| Compound | Symmetry | System | Functional | Remark | Result | measured |
|---|---|---|---|---|---|---|
| Cu2 Ga1 Mn1 Se4 | Fmm2, #42 | - | DFT (PBEsol) | - | atomic volume 21.3 Å³/atom | - |
| Ga4NP2As | P3m1 | P3m1 order with 40% unlike pairs | GFN1-xTB (tight binding) | - | atomic volume 20.6 Å³/atom | - |
| H2 I4 K1 Rb1 | I4, #79 | - | DFT (PBEsol) | - | formation energy from the elements -0.92 eV per atom | - |
| C2 Nb1 Si1 | Pmc2₁, #26 | - | DFT (PBEsol) | - | average DOS within approximately ±0.2 eV of the Fermi level 0.423 states/eV per atom | - |
| Ti5Pt4NiGe5 | R3m | - | DFT (PBEsol) | - | atomic volume 16.8 Å³/atom | - |
| Ba1 Se1 Sr3 Te3 | Amm2, #38 | (010) plane strained biaxially by -1% | DFT (LDA) | doubtful | m_e* 0.32 m₀ | - |
| As1 C1 Hf2 | P6₃/mmc, #194 | - | DFT (r2SCAN) | - | a-axis length 3.448 Å; lattice parameter c 12.30 Å; crystallographic density D_x 11.64 g/cm3; mean nearest-neighbour distance 2.435 Å; minimum first-shell coordination distance d_min of Hf 2.342 Å; longest Hf–neighbour distance in the first coordination sphere 2.342 Å | - |
| Pd1 Y1 | Cmcm, #63 | - | hybrid DFT (HSE06) | - | atomic volume 22.5 Å³/atom | - |
| Ge2 Mn2 Sm1 | I4/mmm, #139 | - | hybrid DFT (HSE06) | - | average DOS within approximately ±0.2 eV of the Fermi level 0.377 states/eV per atom; electron spin polarization in an energy window around E_F 42.61 %; maximum spin magnetic moment on a single atom 5.768 μ_B | - |
| Ag2 Hg1 S2 Se2 Si1 | Fmm2, #42 | - | DFT (r2SCAN) | - | atomic volume 24.1 Å³/atom | - |
| In4SnSb2Se | I-42m | - | vdW-DF-C09 | - | compression modulus 40 GPa | - |
| Ca4MgSe5 | R-3m | - | MACE-MPA-0 (machine-learned potential) | - | elastic stiffness c44 36.08 GPa; ν_VRH 0.240; longitudinal sound velocity v_l (polycrystalline) 5.017 km s⁻¹; polycrystalline transverse sound velocity 2.934 km s⁻¹; Debye temperature from elastic wave velocities 329.4 K | - |
| Ag1 B1 Se2 | C2/c, #15 | - | DFT (PBEsol) | - | reciprocal of the direction-averaged inverse hole effective mass 1.143 m₀; VRH shear modulus G 23.37 GPa; Hill Young's modulus E_H 61.44 GPa; ν_VRH 0.314; longitudinal sound velocity v_l (polycrystalline) 3.691 km s⁻¹ | - |
| Ag5 Cu3 | P2/m, #10 | - | DFT (r2SCAN) | - | theoretical band-gap energy 0.00 eV | - |
| YReNi4 | F-43m | - | PBEsol+DMFT | - | largest screened d-shell local moment in the paramagnetic phase 0.174 μ_B; largest unscreened (instantaneous) d-shell local moment 1.056 μ_B; quasiparticle mass enhancement 1.399 | - |
| Cs2 Sc1 Se4 Y1 | P3̄m1, #164 | fixed Cs₂YScS₄ cell | hybrid DFT (HSE06) | - | theoretical band-gap energy 2.27 eV | - |
| Fe2 Pd5 | C2/c, #15 | uniaxial [010] strain of -1.6% | DFT (PBEsol) | - | theoretical band-gap energy 0.00 eV | - |
| C₄H₃N₃ | Pc, #7 | P = 1.5 GPa | PET-OMat-S+D3(BJ) (machine-learned potential) | - | atomic volume 9.8 Å³/atom | C4H3N3 (Pc) at ambient pressure: volume 10.74 Å³/atom (158 K, diffraction) |
| DyPtSb | I-4m2 | at 6 GPa | MGGAC | - | average DOS within approximately ±0.4 eV of the Fermi level 1.103 states/eV per atom; maximum spin magnetic moment on a single atom 4.672 μ_B | - |
| Pb4 Ti7 | R3̄m, #166 | - | MACE-MPA-0 (machine-learned potential) | - | atomic volume 19.9 Å³/atom | - |
| Ni2 Pd1 Si2 | I4/mmm, #139 | - | rSCAN | - | average DOS within approximately ±0.2 eV of the Fermi level 0.562 states/eV per atom | - |
| Ca1 Mg1 S2 | Pmmn, #59 | - | DFT (PBEsol) | - | polycrystalline transverse sound velocity 2.588 km s⁻¹; Debye temperature from elastic wave velocities 314.6 K | - |
| In1 Sb3 Te6 | R3̄m, #166 | R3̄m ordering, 0% unlike pairs | rev-vdW-DF2 | - | average DOS within approximately ±0.4 eV of the Fermi level 0.260 states/eV per atom; ΔE vs. R3m order -1.755 meV per atom | - |
| C1 O2 | P4₂/mnm, #136 | P = 8 GPa | HSE06+D3 | doubtful: two programs disagree under rev-vdW-DF2 | theoretical band-gap energy 8.48 eV | - |
| Hf4 N4 Zr1 | I4/m, #87 | - | optB88-vdW | - | average DOS within approximately ±0.2 eV of the Fermi level 0.418 states/eV per atom | - |
| Ba2 Cr1 Nb1 O6 | Fm3̄m, #225 | uniaxial [111] strain of -1.6% | hybrid DFT (HSE06) | not the ground state | maximum spin magnetic moment on a single atom 2.797 μ_B | - |
| CaInBr6 | Fm-3m | - | DFT (r2SCAN) | - | ν_VRH 0.353 | - |
| Pb2Hf2ZrO8 | C2/m | at 10 GPa | hybrid DFT (HSE06) | - | theoretical direct band gap 4.467 eV; median optical transition energy 8.719 eV | - |
| Co1 Ga4 Mn3 | P4/mmm, #123 | - | MACE-MPA-0 (machine-learned potential) | - | compression modulus 123 GPa | - |
| Ca1 Cu1 O2 | P2₁/m, #11 | P = 4 GPa | DFT (r2SCAN) | - | a-axis length 3.424 Å; lattice parameter b 4.371 Å; lattice parameter c 6.632 Å; crystallographic density D_x 4.735 g/cm3; mean nearest-neighbour distance 1.947 Å; minimum first-shell coordination distance d_min of Cu 1.844 Å | - |
| Au1 Gd1 Mg2 | I4/mmm, #139 | - | PET-OMat-S (machine-learned potential) | - | compression modulus 62 GPa | - |
| Cr1 Cs1 P2 S7 | C2, #5 | - | r2SCAN+rVV10 | - | theoretical band-gap energy 1.91 eV | - |